Q: What does r2SCAN give for ordered InP₀.₂₅As₀.₇₅ [Pmm2]?
A: The volume per atom is 27.8 Å^3/atom.

Q: What does PBE give for ordered Zr₀.₅Ti₀.₅O₂ [P4/mmm]?
A: The calculated band gap is 1.42 eV.
Experimentally, Zr0.5Ti0.5O2 (alloy, Pbcn) has a band gap of 3.65 eV (diffuse reflectance at room temperature).